Simulation summary

DFT (r2SCAN) gives MgIrAl5 (P4/mmm) an Ir-site Vzz of 14.8 ×10²¹ V/m² and an asymmetry parameter of the electric field gradient at Ir of 0.00. DFT (r2SCAN) gives Ba2SrZn2 (Cmmm, #65) a shortest Ba–Sr bond length of 4.42 Å. DFT (r2SCAN) gives CrNi3Rh2 (C2/m, #12) a NN Ni–Ni separation of 2.50 Å, a shortest Cr–Ni bond length of 2.52 Å and a shortest Ni–Rh bond length of 2.53 Å. r²SCAN + spin-orbit coupling predicts that Co5IrPt6 (Immm, #71) has a magnetocrystalline anisotropy energy per unit volume of 2.49 MJ/m³, a MAE of 0.51 meV per magnetic atom, an anisotropy field of 6.6 T, a magnetic hardness parameter √(K/(μ₀M_s²)) of 1.86 and a theoretical (BH)_max of 180 kJ/m³. r²SCAN+rVV10 with HSE06 band edges gives the CdAs2O6(10-10)/Bi4Ge3O12(100) heterojunction (remark: this method missed its lab check) a CBO (CdAs2O6 relative to Bi4Ge3O12) of -1.50 eV. r²SCAN + spin-orbit coupling gives Cr2RuC (R3m, #160) a magnetocrystalline anisotropy energy per unit volume of 0.12 MJ/m³ and a MAE of 0.016 meV per magnetic atom. DFT (r2SCAN) predicts that RbGa3 (I-4m2, #119) has a square root of the per-axis mean-square displacement (MSD) of Rb at 0 K of 0.053 Å and a square root of the per-axis mean-square displacement (MSD) of Ga at 0 K of 0.047 Å. DFT (r2SCAN) predicts that Mg4AuIn2 (I4/mmm) has an Au quadrupolar coupling magnitude of 192 MHz and a highest NQR transition frequency for Au of 96.2 MHz. r²SCAN + spin-orbit coupling gives Pb2MnV2O8(OH) (P2_1/m, #11) a μ_orb of Mn (spins ∥ [1 0 0.31]) of -0.016 μ_B and a μ_orb of Mn (spins ∥ b) of -0.011 μ_B. DFT (r2SCAN) predicts that natroxalate (Na2C2O4) (at T = 300 K) has a lattice thermal conductivity κL of 2.2 W/(m·K), a κ_lat without phonon-isotope scattering of 2.2 W/(m·K), a phonon thermal conductivity for a grain size of 100 nm of 1.9 W/(m·K), a phononic thermal diffusivity of 0.93 mm²/s and an anharmonic phonon linewidth as a percentage of phonon frequency (weighted by heat capacity) of 3.9. B3LYP predicts that normal spinel ZnFe2O4 has a volume per atom of 11.0 A^3/atom. As measured, ZnFe2O4 (Fd-3m) has a volume of 10.74 Å³/atom (diffraction). DFT (r2SCAN) gives Y2ScAu2 (P4/mbm) a bulk/shear modulus ratio of 3.94. DFT (r2SCAN) predicts that LiInRh4O8 (F-43m, #216) has a m_pol (holes) of 4.0 m_e. hybrid DFT (HSE06) predicts that Se vacancy in PtSnSe (Pca21) (remark: further charges may be stable) has a (2+/0) defect level above the top of the valence band of 0.41 eV and a (2+/0) defect level below the bottom of the conduction band of 0.23 eV. r²SCAN with HSE06 band edges gives a Fe atom occupying a Tb lattice site in TbBi2O4Br (P4/mmm, #123) (in the growth regime where the defect forms most readily) a formation energy at the VBM for charge state +1 of 0.96 eV. r²SCAN+rVV10 predicts that Ba2Pt3AuSb4 (P-4m2, #115) has an Au-site Vzz of -6.96 ×10²¹ V/m² and an asymmetry parameter of the electric field gradient at Au of 0.00. r²SCAN+rVV10 predicts that LaFe (R-3m, #166) has a C11 of 34.4 GPa. r²SCAN+rVV10 gives Ba2CuGa (Cm, #8) a worst-axis ρ0λ of 112 ×10⁻¹⁶ Ω m² and a spin polarization of the current of -8 %. r²SCAN shifted to the HSE06 gap gives PbYbF6 (C2/m, #12) a refractive index extrapolated to infinite wavelength of 1.55, an electronic dielectric constant of 2.40, a RI at 589 nm of 1.64, an optical birefringence (λ → ∞) of 0.014, a Δn at 589 nm of 0.041 and a direct absorption onset at α = 1 μm⁻¹ of 2.41 eV. DFT (r2SCAN) gives the Mössbauer signal from 197Au nuclei in MgAuGa5 (P4/mmm, #123) a Mössbauer quadrupole splitting of gold of 0.69 mm/s, an Au-site Vzz of 6.52 ×10²¹ V/m² and an asymmetry parameter of the electric field gradient at Au of 0.00. r²SCAN+rVV10 predicts that Y6CSe2 (P2_1/c, #14) has a DOS at the Fermi level of 0.56 per eV per atom and a Sommerfeld constant without mass enhancement of 11.88 mJ/(mol K²). DFT (r2SCAN) gives the Mössbauer signal from 193Ir nuclei in Hf2IrCu (P2_1/m, #11) a Mössbauer quadrupole splitting of iridium of 4.57 mm/s, an Ir-site Vzz of 29.2 ×10²¹ V/m² and an asymmetry parameter of the electric field gradient at Ir of 0.28. r²SCAN with HSE06 band edges predicts that Ti on Nb's site in GaNbO4 (C2/m) (in the growth that favours it most) has a midgap formation energy of 0.72 eV. DFT (r2SCAN) gives CsPtSn2 (Cmcm) a Pt-site Vzz of 15.8 ×10²¹ V/m² and an asymmetry parameter of the electric field gradient at Pt of 0.08.